First-principles data

Na2SrMnP2O8 (P-3m1) by DFT (PBEsol) → volume 12 Å³/atom
Ru4PdGa5 (P4/mmm) by WC → volume 14 Å³/atom
Ba2CdN2 (I4/mmm) by DFT (PBEsol) → volume 23 Å³/atom
Ba2Co3Sb2O2 (I4/mmm) by DFT (PBEsol) → volume 19 Å³/atom
ordered Mo0.5W0.5N (P-6m2), at p = 20 GPa by DFT (PBEsol) → volume 10 Å³/atom
ZnTe (P63mc), under biaxial strain of -1% in the (0001) plane by AM05 → volume 28 Å³/atom; vs measured: unstrained ZnTe (F-43m): volume = 28.22 Å³/atom (diffraction)
Ba2Cu6In (P-3m1) by HISS → volume 21 Å³/atom
Hf2Ge (I4/mcm), +1% uniaxial strain along [001] by hybrid DFT (HSE06) → volume 19 Å³/atom
Co8Ge (I4/mmm) by PET-OMat-S (machine-learned potential) → volume 11 Å³/atom
PbSrPBr (R3m), +1.5% uniaxial strain along [1-100] by r²SCAN+rVV10 → volume 31 Å³/atom
D019 Fe3Ga by DFT (PBEsol) → volume 12 Å³/atom; vs measured: Fe3Ga (Pm-3m): volume = 12.67 Å³/atom (diffraction)
NbRu3O8 (C2/m), at p = 20 GPa by AM05 → volume 10 Å³/atom
YCuF6 (R-3) by PBEsol+U → volume 13 Å³/atom
Ti3HfO (Pm-3m) by DFT (PBEsol) → volume 15 Å³/atom
ordered CuIn0.5Ga0.5S2 (I-42m) by DFT (r2SCAN) → volume 20 Å³/atom
Cs2Ba2PAs (P4mm) by DFT (r2SCAN) → volume 44 Å³/atom